{"compound": "GaSi₂Ge", "space_group": "R3m", "method": "r2SCAN+SOC", "volume per atom [Å^3/atom]": 18.1}
{"compound": "Mg₃Zn₂Te₅", "space_group": "I4̄m2", "method": "r²SCAN", "volume per atom [Å^3/atom]": 31.7}
{"compound": "RuTiCN", "space_group": "Amm2", "method": "HISS", "volume per atom [Å^3/atom]": 9.7}
{"compound": "PdFe₇", "space_group": "R3̄m", "method": "HISS", "volume per atom [Å^3/atom]": 13.1}
{"compound": "Al₃GaAs₂PSb", "space_group": "Cm", "method": "r2SCAN+rVV10", "volume per atom [Å^3/atom]": 23.5}
{"compound": "V", "space_group": "Pm3̄n", "method": "r²SCAN", "volume per atom [Å^3/atom]": 13.5, "experiment": "V (Im-3m): volume 13.82 Å³/atom (diffraction)"}
{"compound": "Zn₇CdS₅Se₃", "space_group": "P3m1", "method": "optB88-vdW", "volume per atom [Å^3/atom]": 22.4}
{"compound": "AuSr₂N", "space_group": "R3̄m", "method": "PET-MAD-S 1.6 (machine-learned potential)", "volume per atom [Å^3/atom]": 24.0, "experiment": "AuSr2N (Cmcm): volume 23.61 Å³/atom (diffraction)"}
{"compound": "TiZrBe₄", "space_group": "Immm", "system": "(001)-plane biaxial strain: +1%", "method": "r²SCAN", "volume per atom [Å^3/atom]": 12.7}
{"compound": "SnBiO2I", "space_group": "I4mm", "method": "r2SCAN+rVV10", "volume per atom [Å^3/atom]": 21.9}
{"compound": "LiO", "space_group": "P6̄2m", "method": "r²SCAN", "volume per atom [Å^3/atom]": 8.0, "experiment": "LiO (P63/mmc): volume 8.37 Å³/atom (diffraction)"}
{"compound": "CuPdLaY", "space_group": "F4̄3m", "method": "HSE", "volume per atom [Å^3/atom]": 23.3}
{"compound": "Nb2Ni3RhAl6", "space_group": "I4mm", "system": "at 10 GPa", "method": "GGA-PBEsol", "volume per atom [Å^3/atom]": 12.8}
{"compound": "PtNb₂", "space_group": "I4/mcm", "method": "HSE", "volume per atom [Å^3/atom]": 17.5}
{"compound": "SiSn", "space_group": "Fmmm", "system": "(010)-plane biaxial strain: +0.8%", "method": "GGA-PBEsol", "volume per atom [Å^3/atom]": 28.4}
{"compound": "B11 TiAu", "space_group": "P4/nmm", "method": "vdW-DF-cx", "volume per atom [Å^3/atom]": 16.5, "experiment": "TiAu (Pm-3m): volume 17.23 Å³/atom (diffraction)"}
{"compound": "InBi₂O₄F", "space_group": "C2/m", "method": "LDA", "volume per atom [Å^3/atom]": 13.7}
{"compound": "Li₃As", "space_group": "Fm3̄m", "method": "rMS-RPBEl", "volume per atom [Å^3/atom]": 14.7, "experiment": "Li3As (P63/mmc): volume 16.27 Å³/atom (diffraction)"}
{"compound": "SnCd₇", "space_group": "Fm3̄m", "method": "r²SCAN", "volume per atom [Å^3/atom]": 22.5}
{"compound": "RhIrSrSe₆", "space_group": "P312", "method": "HISS", "volume per atom [Å^3/atom]": 23.0}
{"compound": "NbTaSb₂", "space_group": "Pmm2", "method": "GGA-PBEsol", "volume per atom [Å^3/atom]": 20.7}
{"compound": "Ag2ZnPbTe4", "space_group": "I-4", "method": "r²SCAN", "volume per atom [Å^3/atom]": 33.0}
{"compound": "In₆PSb₅", "space_group": "C222", "method": "r²SCAN", "volume per atom [Å^3/atom]": 33.4}
{"compound": "ScZrY₂P₂", "space_group": "Immm", "system": "(001)-plane biaxial strain: +1.6%", "method": "WC", "volume per atom [Å^3/atom]": 20.7}
{"compound": "PbSn₂Ca₃Te₆", "space_group": "C2/m", "method": "HSE", "volume per atom [Å^3/atom]": 32.8}
{"compound": "CdAg₂SiSe₂Te₂", "space_group": "C2", "method": "MACE-MPA-0 (machine-learned potential)", "volume per atom [Å^3/atom]": 29.5}
{"compound": "HfMgN₂", "space_group": "R3̄m", "system": "at p = 5 GPa", "method": "r²SCAN", "volume per atom [Å^3/atom]": 10.9}
{"compound": "MgCa₅Ge₂O₂", "space_group": "Imm2", "method": "HSE", "volume per atom [Å^3/atom]": 20.0}
{"compound": "IrCo₃Nb₄", "space_group": "I4/mmm", "system": "-3% [110] uniaxial strain", "method": "r²SCAN", "volume per atom [Å^3/atom]": 14.4}
{"compound": "Zn₄MoTa", "space_group": "F4̄3m", "method": "SevenNet-0 (machine-learned potential)", "volume per atom [Å^3/atom]": 14.6}
{"compound": "Y2Ni3P4", "space_group": "P-4m2", "method": "PET-OMat-S (machine-learned potential)", "volume per atom [Å^3/atom]": 15.2}
{"compound": "Ca₂NaKCl₂Br₄", "space_group": "Amm2", "method": "r²SCAN", "volume per atom [Å^3/atom]": 29.3}